Simulation summary

Compound & Symmetry & Case & measured & Method & Remark & Result \\
\hline
In2Ga4AlP7 & Imm2 & neutral phosphorus vacancy (site 4 of 7), 28-atom simulation cell & - & PBEsol & - & calculated maximum gap around the Fermi energy 0.325 eV; calculated HOMO-LUMO gap 0.000 eV \\
WMoS2Se2 & Cm & nanosheet, 2 monolayers & - & HSE06@PBE & doubtful & EA 3.70 eV \\
ZrSi2N4 & P21/m & - & - & PBE & - & calculated energy gap 1.95 eV \\
ZrO2 (100) surface & P42/nmc & slab thickness = 5.4 Å & bulk ZrO2 (tetragonal, P42/nmc): band gap = 5.8 eV & HSE06 & - & calculated energy gap 4.03 eV \\
Cr & Im-3m & (001) surface, 8.5 Å film & - & LDA & doubtful & average DOS within approximately ±0.2 eV of the Fermi level 1.332 states/eV per atom \\
Be3CdO4 & Pm & silver at the cadmium position, on 1 of 4 sublattice sites & - & PBEsol0 & doubtful & calculated maximum gap around the Fermi energy 1.882 eV \\
AlSb (110) surface & F-43m & slab thickness = 6.6 Å & bulk AlSb (F-43m): smallest direct gap = 2.22 eV (300 K, optical) & HSE06@PBE & - & calculated lowest direct bandgap 1.072 eV \\
Sn2PtSSe5 & - & indium at the tin position (next to 1 S and 5 Se) in a sheet, In doping level: 16.7% & - & PBE & doubtful & vacuum work function 5.73 eV \\
Sr2MgH6 (10-10) surface & P-3m1 & slab thickness = 4.7 Å & - & PET-OMAD-S (machine-learned potential) & - & surface energy γ 0.75 J/m2 \\
Mo4S7Se & P3m1 & neutral antisite sulfur on the selenium sublattice, 48-atom supercell, referenced to the pure elements & - & PBE+D3(BJ) & - & formation energy -0.59 eV \\
Pt4S3Se4Te & Pm & nanosheet, 2 monolayers & - & LDA & doubtful & vacuum work function 4.96 eV \\
In2Al3Sb5 & Cm & neutral indium vacancy (site 1 of 2), 30-atom simulation cell & - & r2SCAN+D4 & doubtful: the moment doesn't fit the electron count, so bands are partly filled on this k-mesh & net μ_spin per cell 0.778 Bohr magnetons; largest on-site spin moment 0.132 Bohr magnetons \\
Si2GeSn (11-20) surface & R3m & 6.1 Å thick hydrogen-passivated film & - & PBE & - & EA 3.31 eV \\
Ag2BrI (100) surface & C2/m & slab thickness = 6.4 Å & - & revPBE & doubtful: it includes the strain energy of another functional's geometry & surface energy γ 0.09 J/m2 \\
Cd4Mg2S3Se3 & P-3m1 & - & - & PBE & doubtful & average DOS within approximately ±0.4 eV of the Fermi level 0.084 states/eV per atom \\
LaNbO4 & I41/a & (001) surface, 8.8 Å film & - & PBE & - & IP 6.91 eV \\
CoFe (11-20) surface & P-6m2 & slab thickness = 7.4 Å & - & PBE & doubtful & surface energy γ 3.39 J/m2 \\
GaS & R-3m & nanosheet, 3 monolayers & - & PBE0+D3(BJ)-ATM & - & EA 3.28 eV \\
Li8SiGeO8 & Amm2 & - & - & LDA & - & enthalpy of formation -2.48 eV/atom \\
TiCrI6 & R3 & - & - & PBE+D3(BJ) & - & a 6.876 Å; c-axis length 19.55 Å; mass density 5.360 g/cc; mean nearest-neighbour (NN) spacing 2.740 Å; mean layer spacing 6.516 Å \\
MoSTe & R3m & nanosheet, 2 monolayers & - & SevenNet-l3i5+D3(BJ) (machine-learned potential) & - & cleavage energy E_cl 0.59 J/m2 \\
MnFeCo (100) surface & Fmm2 & slab thickness = 5.5 Å & - & PBEsol & - & vacuum work function 4.00 eV \\
Ti2ZrTaGe4Si4 & C222 & - & - & WC+SOC & - & average DOS within approximately ±0.4 eV of the Fermi level 0.297 states/eV per atom \\
Zr3CN & R3c & oxygen at the carbon position, on 1 of 6 sublattice sites & - & r2SCAN+D3(BJ)-ATM & - & energy of substitution -4.20 eV \\
Ge4S2SeTe & Pm & nanosheet, 2 monolayers & - & LDA & - & effective mass of electrons 0.19 m_e \\
ZrSiO4 & P2 & - & - & PBEsol & - & average distance between Zr and its 4 nearest neighbours 1.976 Å \\
BiSb3Te6 & Pm & - & BiSb3Te6 (alloy, R-3m): band gap = 0.17 eV (FTIR absorption edge) & HSE06+D3(BJ) & - & calculated lowest direct bandgap 0.250 eV \\
Sn2PtS3Se3 & Cm & neutral antisite selenium on the sulfur sublattice (site 2 of 3), 36-atom supercell, referenced to the pure elements & - & rVV10 & doubtful: it relaxed to a cell whose proportions differ from the given one's by over 8% & formation energy 0.30 eV \\
Ru3Pt & Imm2 & - & - & rev-vdW-DF2 & - & average DOS within approximately ±0.4 eV of the Fermi level 1.117 states/eV per atom \\
Ag2Cr3Se4S2Te & P3 & - & - & rev-vdW-DF2 & doubtful: it includes the strain energy of another functional's geometry & Ag2Cr3S6Te–Ag2Cr3Se6Te mixing energy (P-62m endmembers as reference) -1.545 meV/atom \\
tetragonal BiOI & P4/nmm & sheet, 1 layer & - & r2SCAN+D3(BJ) & - & mean nearest-neighbour (NN) spacing 2.687 Å; distance between the outermost atomic planes 6.172 Å; a 3.989 Å \\
CsRb3H4 & Pm-3m & barium at the cesium position, on 1 of 4 sublattice sites & - & PBE+D3(BJ) & doubtful: it includes the strain energy of another functional's geometry & energy of substitution 0.05 eV \\